PBEsol run on AgCuSn (space group I4mm) (remark: without LO-TO splitting) finished: highest Γ-point phonon frequency = 173 cm-1
r²SCAN run on Rb2PdF2Br2 (space group Pmm2), on the lattice of Rb2PdF2Cl2 (remark: without LO-TO splitting) finished: highest Γ-point phonon frequency = 429 cm-1
SOGGA run on CuIn4 (space group Pm-3m) (remark: without LO-TO splitting) finished: highest Γ-point phonon frequency = 258 cm-1
SevenNet-0 (machine-learned potential) run on Mn3FeAl4 (space group P4/mmm), +1.5% biaxial strain in the (110) plane (remark: without LO-TO splitting) finished: highest Γ-point phonon frequency = 293 cm-1
PBEsol run on CuZnAlSe3 (space group Cm) (remark: without LO-TO splitting) finished: highest Γ-point phonon frequency = 374 cm-1
PBEsol run on Zr5Nb (space group C2/m) (remark: without LO-TO splitting) finished: highest Γ-point phonon frequency = 175 cm-1
rVV10 run on SnTa2S4Se2 (space group C2/m) (remark: without LO-TO splitting) finished: highest Γ-point phonon frequency = 353 cm-1
r²SCAN run on Fr3Cs3H2F4 (space group C2/m) (remark: without LO-TO splitting) finished: highest Γ-point phonon frequency = 678 cm-1
PBEsol run on Cd3AsBr2Cl (space group Pm), on the lattice of Cd3SbBr2Cl (remark: without LO-TO splitting) finished: highest Γ-point phonon frequency = 236 cm-1
PBEsol run on BaPtWO6 (space group P312) (remark: without LO-TO splitting) finished: highest Γ-point phonon frequency = 743 cm-1
r²SCAN run on NaK2Rb2F5 (space group C2/m) (remark: without LO-TO splitting) finished: highest Γ-point phonon frequency = 281 cm-1
PBEsol run on Ti3Rh (space group Cmcm) (remark: without LO-TO splitting) finished: highest Γ-point phonon frequency = 310 cm-1
HSE12s run on HfPtCu2 (space group P4/mmm) (remark: without LO-TO splitting) finished: highest Γ-point phonon frequency = 173 cm-1
PBEsol run on Au2In2SnSb (space group R3m) (remark: without LO-TO splitting) finished: highest Γ-point phonon frequency = 131 cm-1
rVV10 run on 2H-niobium(IV) sulfide, +1% uniaxial strain along [11-20] (remark: without LO-TO splitting) finished: highest Γ-point phonon frequency = 382 cm-1 [lab value: unstrained NbS2 (3-layer polytype, R3m): highest zone-centre phonon = 450 cm⁻¹ (Raman spectroscopy)]
PBEsol run on distrontium stannate (Sr2SnO4) (space group Cmce), -3% biaxial strain in the (100) plane (remark: without LO-TO splitting) finished: highest Γ-point phonon frequency = 758 cm-1
HSE06 run on Sc2ZrN3 (space group Immm), -1% uniaxial strain along [010] (remark: without LO-TO splitting) finished: highest Γ-point phonon frequency = 560 cm-1
r²SCAN run on NaIn2GaI4 (space group P2/m), -0.75% uniaxial strain along [001] (remark: without LO-TO splitting) finished: highest Γ-point phonon frequency = 124 cm-1
PBEsol run on ScGaAl2N4 (space group P3m1) (remark: without LO-TO splitting) finished: highest Γ-point phonon frequency = 759 cm-1
HSE06 run on Zr2PdAl3 (space group R-3m) (remark: without LO-TO splitting) finished: highest Γ-point phonon frequency = 450 cm-1
r²SCAN run on LiCa2AlO4 (space group I-42m) (remark: without LO-TO splitting) finished: highest Γ-point phonon frequency = 672 cm-1
r²SCAN run on Cs2Y2S3Te (space group P3m1), -1.5% biaxial strain in the (0001) plane (remark: without LO-TO splitting) finished: highest Γ-point phonon frequency = 295 cm-1
PET-OMat-S (machine-learned potential) run on Pd2Ga3 (space group P-3m1) (remark: without LO-TO splitting) finished: highest Γ-point phonon frequency = 205 cm-1
PBEsol run on Ni2PtAl3 (space group Cmmm), on the lattice of Ni2CuAl3 (remark: without LO-TO splitting) finished: highest Γ-point phonon frequency = 388 cm-1
HSE06 run on Hf4CuGa (space group I422) (remark: without LO-TO splitting) finished: highest Γ-point phonon frequency = 283 cm-1
PET-OMat-S (machine-learned potential) run on CsKNa2Te2 (space group P4mm), -1.2% biaxial strain in the (110) plane (remark: without LO-TO splitting) finished: highest Γ-point phonon frequency = 173 cm-1
PET-OMat-S (machine-learned potential) run on ReNi5 (space group P-62m) (remark: without LO-TO splitting) finished: highest Γ-point phonon frequency = 287 cm-1
r²SCAN run on Hf2CdC (space group R-3m) (remark: without LO-TO splitting) finished: highest Γ-point phonon frequency = 593 cm-1
HSE06 run on Zr6AlC (space group R-3) (remark: without LO-TO splitting) finished: highest Γ-point phonon frequency = 576 cm-1
MACE-MPA-0 (machine-learned potential) run on HfZrV2Ge2 (space group I4mm) (remark: without LO-TO splitting) finished: highest Γ-point phonon frequency = 278 cm-1
HSE06 run on TiNi5 (space group Cmmm), -2% uniaxial strain along [001] (remark: without LO-TO splitting) finished: highest Γ-point phonon frequency = 280 cm-1
PBEsol run on Mg3Ga2O6 (space group R3m) (remark: without LO-TO splitting) finished: highest Γ-point phonon frequency = 680 cm-1